DFT results

orthorhombic BaMg$_{2}$O$_{3}$ (Immm), under an applied pressure of 12 GPa by QSGW → calculated minimum vertical band gap 6.757 eV
cubic Re$_{2}$CoGa (F$\bar{4}$3m) by SevenNet-l3i5 (machine-learned potential) → ΔE$_{f}$ 0.1 eV/atom
orthorhombic B$_{3}$NP$_{2}$ (Imm2), uniaxially strained by -1.5% along [010] by PBEsol → calculated electronic band gap 0.6 eV
tetragonal K$_{5}$AgO$_{2}$Po (P4/mmm) by PBEsol → atomic volume 30 Å³/atom
orthorhombic Sc$_{2}$NiAl (Pmm2) by HSE06 → transverse acoustic velocity v$_{T}$ in polycrystalline form 3.389 km/s, Debye temperature derived from elastic moduli 428.5 K
tetragonal SrFeCoSi$_{2}$ (I$\bar{4}$m2) by HISS → compression modulus 81 GPa
trigonal ZrHfNbN$_{3}$ (P3m1), -2.25% equibiaxial strain in (0001), other strain components zero by PET-OMat-S (machine-learned potential) → min. optical phonon freq. at Γ (imag. as negative) 125.1 cm-1
cubic Pd$_{2}$NiSn (Fm$\bar{3}$m), same cell size and shape as Pd$_{2}$AgSn by PBEsol → DOS within ~0.2 eV of E$_{F}$ 0.668 states/eV per atom, Fermi velocity averaged over the Fermi surface 5.285 10⁵ m/s, max. atomic spin moment m$_{s}$ 0.000 μB
orthorhombic distrontium stannate (Sr$_{2}$SnO$_{4}$) (Cmce) by mBEEF → atomic volume 15 Å³/atom
PdGaIn4 (P4/mmm) by PBEsol → intrinsic resistivity at 300 K 11 μΩ-cm
Ca4PSbBr2 (P2/m) by mBEEF → calculated minimum vertical band gap 1.542 eV
In3GaTe2SeS (Cm) by MS0 → hole eff. mass (directional harmonic avg.) 0.298 m₀
monoclinic LaSn (P2$_{1}$/m) by HSE06 → DOS within ~0.4 eV of E$_{F}$ 0.585 states/eV per atom
BeMg3SeTeS2 (Cm, monoclinic) by r2SCAN → calculated electronic band gap 3.1 eV
tetragonal La$_{2}$Ta$_{3}$NbRu$_{6}$ (I4mm) by PET-OMat-S (machine-learned potential) → Debye temperature derived from elastic moduli 280.1 K
Au2WS4 (I-42m), on the lattice of Ag2WS4 by r2SCAN+rVV10 → average nearest-neighbor distance ⟨d$_{NN}$⟩ 2.329 Å, average nearest-neighbor distance at the 4-coordinate Au site 2.512 Å
Zr5Ni3 (P4/mmm), on the lattice of Ti5Ni3 by HSE06 → calculated electronic band gap 0.0 eV
orthorhombic BaSrIn$_{4}$S$_{4}$Se$_{4}$ (C222), under an applied pressure of 4 GPa by HSE06 → a-axis length 6.566 Å, cell parameter along the b axis 10.54 Å, lattice parameter c 10.63 Å, crystallographic density D$_{x}$ 5.091 g/cm³, average nearest-neighbor distance ⟨d$_{NN}$⟩ 2.563 Å, average nearest-neighbor distance at the 4-coordinate In site 2.527 Å
FrRuF6 (R-3m) by r2SCAN → net magnetization 0.4 μB/atom
orthorhombic LaScS$_{3}$ (Cmcm), same cell size and shape as LaYS$_{3}$ by r2SCAN → calculated electronic band gap 1.0 eV
orthorhombic hafnium monoboride (HfB) (Cmcm) by PET-OMAD-S (machine-learned potential) → isotropic shear modulus μ (Hill approximation) 133.6 GPa, Hill-averaged Young's modulus 319.6 GPa, ν (Hill average) 0.196, polycrystalline longitudinal elastic wave velocity v$_{l}$ 5.347 km/s, transverse acoustic velocity v$_{T}$ in polycrystalline form 3.288 km/s, Debye temperature derived from elastic moduli 462.8 K
quaternary Heusler MnCoNiSn (F$\bar{4}$3m), (001)-plane biaxial strain: -1% by HISS → net magnetization 1.5 μB/atom; vs experiment: unstrained MnCoNiSn (F-43m): saturation moment per atom = 1.2 μB (5 K, magnetisation isotherm to 50 kOe)
trigonal MgZn$_{3}$Se$_{3}$Te (P3m1), (11$\bar{2}$0)-plane biaxial strain: -1% by HSE06 → calculated electronic band gap 1.5 eV
CdHg3Zn4S8 (P3m1) by PBEsol → ΔE$_{f}$ -0.5 eV/atom